PET-MAD-S 1.6 (machine-learned potential) run on MgGePb2N4 (space group I-4) finished: Hill shear modulus = 23.51 GPa, aggregate Young's modulus Y (VRH) = 65.53 GPa, elastic modulus C11 = 183.9 GPa, elastic modulus C12 = 91.30 GPa, elastic modulus C13 = 99.30 GPa, elastic modulus C33 = 91.94 GPa
r2SCAN run on zircon-type BTaO₄ finished: Hill shear modulus = 171.6 GPa, aggregate Young's modulus Y (VRH) = 432.1 GPa, elastic modulus C11 = 599.9 GPa, elastic modulus C12 = 42.94 GPa, elastic modulus C13 = 195.0 GPa
MACE-MPA-0 (machine-learned potential) run on Ga₆GdNa (space group P4/mmm) finished: Hill shear modulus = 25.22 GPa, aggregate Young's modulus Y (VRH) = 63.88 GPa, elastic modulus C11 = 76.82 GPa, elastic modulus C12 = 31.75 GPa, elastic modulus C13 = 31.17 GPa, elastic modulus C33 = 68.97 GPa
PET-OMat-S (machine-learned potential) run on β-GaN finished: Hill shear modulus = 106.0 GPa, aggregate Young's modulus Y (VRH) = 261.9 GPa, energy relative to wurtzite = 3.62 meV per atom, Poisson's ratio (Voigt–Reuss–Hill average) = 0.236, Vickers hardness predicted by an empirical model = 16.00 GPa, longitudinal acoustic velocity (polycrystalline average) = 7.204 km/s; vs experimental value: Knoop hardness 1830 kgf/mm² (zincblende); GaN (F-43m): Young's modulus 293 GPa (film, Berkovich nanoindentation); GaN (P63mc): shear modulus 123 GPa (isotropic average of measured elastic constants), Poisson's ratio 0.255 (isotropic average of measured elastic constants), longitudinal speed of sound 7.799 km/s (single crystal, average of measured single-crystal elastic constants)
CHGNet 0.3.0 (machine-learned potential) run on B1 InN finished: Hill shear modulus = 34.48 GPa, aggregate Young's modulus Y (VRH) = 92.69 GPa, elastic modulus C11 = 133.4 GPa, elastic modulus C12 = 81.90 GPa, elastic modulus C44 = 41.93 GPa, Poisson's ratio (Voigt–Reuss–Hill average) = 0.344
SevenNet-l3i5+D3(BJ) (machine-learned potential) run on Pb2CdI6 (space group P3m1) finished: Hill shear modulus = 5.42 GPa, aggregate Young's modulus Y (VRH) = 14.35 GPa, elastic modulus C11 = 25.51 GPa, elastic modulus C12 = 12.89 GPa, elastic modulus C13 = 7.83 GPa, elastic modulus C33 = 18.21 GPa
PET-OMat-S (machine-learned potential) run on PtCo₃Si₄ (space group R3) finished: Hill shear modulus = 75.48 GPa, aggregate Young's modulus Y (VRH) = 201.9 GPa, elastic modulus C11 = 307.5 GPa, elastic modulus C12 = 154.6 GPa, elastic modulus C13 = 147.3 GPa, elastic modulus C33 = 348.9 GPa
MACE-MPA-0 (machine-learned potential) run on CdSnSTe (space group R3m) finished: Hill shear modulus = 7.41 GPa, aggregate Young's modulus Y (VRH) = 20.66 GPa, elastic modulus C11 = 57.08 GPa, elastic modulus C12 = 33.25 GPa, elastic modulus C13 = 21.06 GPa, elastic modulus C33 = 39.04 GPa
PET-OMAD-S (machine-learned potential) run on TiMoGe2Si2 (space group C2) finished: Hill shear modulus = 104.8 GPa, aggregate Young's modulus Y (VRH) = 256.1 GPa
PET-MAD-S 1.6 (machine-learned potential) run on AlGa₃N₃P (space group P3m1) finished: Hill shear modulus = 73.06 GPa, aggregate Young's modulus Y (VRH) = 187.3 GPa, elastic modulus C11 = 226.4 GPa, elastic modulus C12 = 91.90 GPa, elastic modulus C13 = 85.94 GPa, elastic modulus C33 = 317.7 GPa
MACE-MPA-0 (machine-learned potential) run on ordered NaTa₀.₅Nb₀.₅O₃ (space group R3̄) finished: Hill shear modulus = 52.67 GPa, aggregate Young's modulus Y (VRH) = 139.7 GPa, elastic modulus C11 = 252.2 GPa, elastic modulus C12 = 67.97 GPa, elastic modulus C13 = 81.46 GPa, elastic modulus C33 = 236.2 GPa
PET-OMat-S (machine-learned potential) run on PtFeSr (space group Imma) finished: Hill shear modulus = 40.10 GPa, aggregate Young's modulus Y (VRH) = 104.5 GPa